First-principles data

MgCu2SiS4 in Pmn21, Ag substituting for Cu, 1 in 8 by HSE06 -> calculated maximum gap around the Fermi energy 3.031 eV, calculated occupied-unoccupied gap 3.031 eV; vs measured: undoped MgCu2SiS4 (Pmn21): band gap 3.2 eV (powder, UV/Vis/NIR diffuse reflectance)